First-principles data

TiTaS4 [Cc]
functional: r2SCAN
formation energy: -1.3 eV/atom

monoclinic CdF2·H2O [P21, No. 4]
functional: r²SCAN+rVV10
average volume per atom: 10 A^3/atom

cubic KBaAlMoO6 [F-43m, No. 216], (100) facet
functional: r2SCAN
remark: may be polar
surface energy per unit area: 1.1 J m⁻²

rhombohedral Sm(HCO2)3 [R3m, No. 160]
functional: r²SCAN+rVV10
average volume per atom: 10 A^3/atom
expt.: volume 9.81 Å³/atom (293 K, diffraction)